Calculated properties

At the r2SCAN meta-GGA level, vacancy-ordered double perovskite Rb2SeBr6 (at 4 GPa) shows a mean atomic volume of 28.3 Å³ per atom.
According to DFT (PBEsol), NbCo5 (space group Cmmm) (spins ferromagnetic) has a mean atomic volume of 11.2 Å³ per atom.
According to r2SCAN+rVV10+SOC, PPbF7 (space group P-1) has a mean atomic volume of 12.1 Å³ per atom.
According to PET-OMat-S (machine-learned potential), SiC (space group P-4m2) has a mean atomic volume of 10.8 Å³ per atom. As measured, SiC (24-layer polytype, R3m) has a volume of 10.37 Å³/atom (diffraction).
At the DFT (PBEsol) level, MnFeCo2Ni (space group Fmm2) (+2.4% biaxial strain in the (001) plane) shows a mean atomic volume of 10.9 Å³ per atom.
At the HSE06 hybrid DFT level, phi-AgIn2 (+1% uniaxial strain along [110]) shows a mean atomic volume of 22.7 Å³ per atom. When unstrained AgIn2 (I4/mcm) is measured, the volume is 22.17 Å³/atom (diffraction).
At the HSE06 hybrid DFT level, B20 PtAl (space group P213) shows a mean atomic volume of 14.5 Å³ per atom.
According to DFT (PBEsol), FePd8Cu2 (space group C2/m) (+2% biaxial strain in the (001) plane) has a mean atomic volume of 14.1 Å³ per atom.
According to BEEF-vdW, ordered GaP0.375Sb0.625 (space group P3m1) has a mean atomic volume of 26.9 Å³ per atom.
At the MACE-MPA-0+D3(BJ) (machine-learned potential) level, Cd3S2Te (space group Cm) (P1 order) shows a mean atomic volume of 28.3 Å³ per atom.
According to DFT (PBEsol), Rh3Cu2Ag2 (space group Cmcm) has a mean atomic volume of 13.9 Å³ per atom.
According to DFT (PBEsol), PdNi2Al (space group P4/mmm) has a mean atomic volume of 12.1 Å³ per atom.
At the MACE-MPA-0 (machine-learned potential) level, Cd3SeTe2 (space group I4/mmm) (at 3 GPa) shows a mean atomic volume of 25.8 Å³ per atom.
At the DFT (PBEsol) level, Si2CN4 (space group Aea2) (-4.5% biaxial strain in the (010) plane) shows a mean atomic volume of 12.3 Å³ per atom.
According to PET-OMAD-S (machine-learned potential), W2Fe6SiGe3 (space group I4mm) (-2.4% biaxial strain in the (001) plane) has a mean atomic volume of 11.4 Å³ per atom.
At the DFT (PBEsol) level, RhPtNiGa (space group F-43m) (+2.25% biaxial strain in the (110) plane) shows a mean atomic volume of 13.5 Å³ per atom.
According to DFT (PBEsol), ScCuSO (space group R3m) has a mean atomic volume of 16.1 Å³ per atom.
At the PET-OMAD-S (machine-learned potential) level, Pb2SnSiP4 (space group I-4) shows a mean atomic volume of 24.4 Å³ per atom.
At the revTPSS level, K2NiF4-type Ca2GeO4 (-1.5% biaxial strain in the (001) plane) shows a mean atomic volume of 11.6 Å³ per atom. Experimentally, unstrained Ca2GeO4 (Pnma) has a volume of 14.46 Å³/atom (295 K, diffraction).
According to PET-OMat-S (machine-learned potential), MgY2Ni4Sn3 (space group P-4m2) has a mean atomic volume of 19.2 Å³ per atom.
According to r2SCAN meta-GGA, MnSbS2Br (space group C2/m) (-3% biaxial strain in the (001) plane) has a mean atomic volume of 22.7 Å³ per atom. When unstrained MnSbS2Br (C2/m) is measured, the volume is 23.38 Å³/atom (diffraction).
According to DFT (PBEsol), CsHg2InTe4 (space group I222) has a mean atomic volume of 38.7 Å³ per atom.
According to DFT-LDA, LaB6 (space group Pm-3m) has a mean atomic volume of 9.9 Å³ per atom. Measurements on it find a volume of 10.26 Å³/atom (diffraction).
At the WC level, L12 PdCu3 (space group Pm-3m) (-3% uniaxial strain along [111]) shows a mean atomic volume of 12.2 Å³ per atom. Measurements on unstrained PdCu3 (Pm-3m) find a volume of 12.56 Å³/atom (diffraction).
At the EAM (force field) level, PtCu15 (space group P-6m2) shows a mean atomic volume of 11.9 Å³ per atom.
According to r2SCAN meta-GGA, Pt10CuNi (space group P2/m) has a mean atomic volume of 15.0 Å³ per atom.
At the DFT (PBEsol) level, Mn2Fe3Co5 (space group P4/mmm) (at 12 GPa) shows a mean atomic volume of 9.7 Å³ per atom.
At the SevenNet-0 (machine-learned potential) level, CoPt7 (space group Fm-3m) shows a mean atomic volume of 15.3 Å³ per atom.
According to r2SCAN-L, Mg2Hg4SSe5 (space group P3m1) (-2% biaxial strain in the (0001) plane) has a mean atomic volume of 27.7 Å³ per atom.
At the DFT (PBEsol) level, MgZn4SSe4 (space group R3m) (+0.75% biaxial strain in the (10-10) plane) shows a mean atomic volume of 22.6 Å³ per atom.
According to SevenNet-l3i5 (machine-learned potential), RbBrF6 (space group R-3m) has a mean atomic volume of 17.8 Å³ per atom.
According to r2SCAN+rVV10, Pd2Te3 (space group R-3m) has a mean atomic volume of 23.7 Å³ per atom.